r2SCAN run on CaMo4Au2 (space group I4/mmm) finished: crystal density = 10.39 g/cc, energy relative to competing phases = 837 meV/atom, cohesive energy per atom = 3.98 eV per atom, electronic DOS g(E_F) = 0.53 per eV per atom
HSE06 run on barium zirconium borate (BaZr(BO3)2) (space group R-3) finished: theoretical smallest valence-to-conduction band separation at the same k-point = 6.06 eV
r2SCAN run on (211)-oriented cubic strontium cobaltate surface finished: vacuum work function = 5.65 eV
r2SCAN run on FeGaAl (space group Fdd2), treated as non-magnetic finished: formation enthalpy = -0.07 eV per atom
r2SCAN run on ordered VFe2Sn0.5Ge0.5 (space group P4/mmm) finished: compression modulus = 164 GPa
HSE06 run on K3Mn5Al2Ge2O18 (space group P2_1) finished: theoretical smallest valence-to-conduction band separation at the same k-point = 2.44 eV
PBEsol run on (212)-oriented NiPd2Cd surface (space group P4/mmm) finished: vacuum work function = 4.70 eV
r2SCAN run on Nb7C2 (space group C2/m) finished: crystal density = 8.07 g/cc, energy relative to competing phases = 28 meV/atom, cohesive energy per atom = 7.06 eV per atom, electronic DOS g(E_F) = 0.71 per eV per atom
r2SCAN run on Ti2FeNi (space group Fm-3m), treated as non-magnetic finished: shear modulus = 56.7 GPa, Young's modulus E = 155 GPa
r2SCAN run on Hf3Cr3Si3H2 (space group Pmmn) finished: maximum local moment m_max = 2.61 μB, μ_0M_s = 0.00 T, Fermi-level spin polarization magnitude = 0.00 %
r2SCAN run on ScIrH6 (space group R-3m) finished: total releasable H2 content by weight = 2.49 %
r2SCAN run on BaRu2O5 (space group R3m) finished: crystal density = 7.24 g/cc, energy relative to competing phases = 57 meV/atom, cohesive energy per atom = 5.27 eV per atom, electronic DOS g(E_F) = 0.28 per eV per atom
r2SCAN run on Mo7C2 (space group P-3m1) finished: net spin moment = 0.00 Bohr magnetons per atom
r2SCAN run on Ti7TaC8 (space group Fm-3m) finished: shear modulus = 206 GPa, Young's modulus E = 494 GPa
r2SCAN+rVV10 run on strontium acetylide (SrC2) (space group C2/m) finished: crystal density = 3.24 g/cc, energy relative to competing phases = 29 meV/atom, cohesive energy per atom = 5.93 eV per atom; vs lab value: SrC2 (tetragonal, I4/mmm): density = 3.2 g/cm³
r2SCAN+U+rVV10 run on NbO2F (space group Cc), no spin finished: theoretical band gap E_g = 2.76 eV; vs lab value: NbO2F (alloy, Pm-3m): band gap = 3.2 eV